{"formula": "vacancy-ordered double perovskite rubidium hexabromostannate", "sg": "Fm-3m", "xc": "vdW-DF3-opt2", "lattice parameter along the a axis [Å]": 10.585, "lab value": "a = 10.64 Å"}